Calculated properties

BaHfS3 (P3m1, no. 156) by DFT (r2SCAN) → formation enthalpy -1.8 eV per atom
NbSi6Ta2 (C222, no. 21), biaxial ε_∥ = +2%, (001) plane by DFT (PBE) → volume 15 Å³ per atom
GeO8Zr3 (Pmmm, no. 47) by DFT (PBEsol) (remark: without LO-TO splitting) → highest optical phonon frequency at Γ 682 cm⁻¹
AsB3Ga3N5 (P3m1, no. 156) by DFT-LDA (remark: doubtful: it includes the strain energy of another functional's geometry) → formation enthalpy 0.3 eV per atom
cubic O3PbZr by CHGNet 0.3.0 (machine-learned potential) → volume 15 Å³ per atom [experiment: O3PbZr (Pbam): volume = 14.27 Å³/atom (100 K, diffraction)]
AlB3N2As2 (Pmm2) by optB88-vdW → m_e* 0.53 m0
CoRh (P-6m2, no. 187) by DFT (PBE) (remark: doubtful: it includes the strain energy of another functional's geometry) → formation enthalpy 0.1 eV per atom
ordered Sn0.375Si0.625 (Cm, no. 8), at 8 GPa by DFT (r2SCAN) → N(E) within ~0.2 eV of E_F 0.102 states/eV per atom
Co3Li4O8Ru (R-3m, no. 166) by DFT (r2SCAN) → calculated band gap on the k-point mesh, which may exceed the true gap (0 if below 0.1 eV) 0.00 eV
Te2Ti, isolated sheet by DFT (PBEsol) → lowest zone-center optical phonon frequency (negative if imaginary) 94.92 cm⁻¹
C2SiZr (P6_3mc, no. 186) by DFT (PBE) → cell parameter a 3.313 Å, cell length c 11.30 Å, crystal density 4.429 g/cc, average nearest-neighbor distance ⟨d_NN⟩ 1.983 Å
HfZrC2 (P4/mmm), -4.5% uniaxial strain along [100] by PET-OMAD-S (machine-learned potential) → lowest zone-center optical phonon frequency (negative if imaginary) 170.2 cm⁻¹
CrNbO4 (Cmmm, no. 65) by RPBE → N(E) within ~0.2 eV of E_F 0.141 states/eV per atom, spin polarization ratio near the Fermi energy 98.70 %, maximum spin magnetic moment on a single atom 2.739 μ_B
h-BN (P6_3/mmc, no. 194), at 4.5 GPa by DFT (r2SCAN) → m_e* 0.43 m0
Al4BiP2Sb (Pmm2, no. 25), uniaxially strained by -2.4% along [010] by DFT (PBEsol) → energy relative to the unstrained structure 4.408 meV atom⁻¹, uniaxial normal stress (compression negative) -2.232 GPa
hcp Cu, biaxial ε_∥ = +2%, (11-20) plane by MEAM (force field) → energy relative to the unstrained structure 6.737 meV atom⁻¹, average in-plane normal stress (+ tensile, − compressive) 4.555 GPa